Computed values

According to BLYP, the (11-20) surface plane of rhombohedral GeTe (12.5 Å film) has a theoretical min. direct gap of 0.696 eV.
At the PBE level, YSc₃Cu₄ in Im-3m shows a ρ_calc of 5.432 g/cm^3, an average nearest-neighbor distance of 2.873 Å, a lattice constant a of 6.636 Å, an avg. distance from Y to its 8 NNs of 2.873 Å and an avg. distance from Sc to its 8 NNs of 2.873 Å.
According to PBE+D3(BJ), an ultrathin sheet of ordered W₀.₅Mo₀.₅Se₂ in Pmmn (4 layers) has a reciprocal of the direction-averaged inverse hole effective mass of 0.848 m₀.
According to PBEsol, Al incorporated on the Zn sublattice (Al_{Zn}) (site 3 of 3) in ordered Cd₀.₅Zn₀.₅Te in P3m1 (1 in 9) (remark: doubtful) has a total magnetization of the cell of 0.092 μB and a maximum local spin moment of 0.033 μB.
At the PBE level, Al7InN4P4 in Cm shows an atomic volume of 15.6 Å³ per atom.
According to PBEsol, Si incorporated on the Sb sublattice (Si_{Sb}) (site 2 of 4) in In₅AlSb₆ in Pmm2 (1 in 12) has a theoretical energy of the lowest unoccupied state relative to the highest occupied state of 0.000 eV.
According to PET-OMAD-S (machine-learned potential), Cd incorporated on the Al sublattice (Cd_{Al}) (14-fold site) in IrCu₂Al₃ in C2/m (1 in 12) has a substitution energy E_sub of 0.81 eV.
Experimentally, HgTe (F-43m) has a volume of 33.50 Å³/atom (diffraction). At the SevenNet-0 (machine-learned potential) level, HgTe in P3₂21 shows an atomic volume of 33.2 Å³ per atom.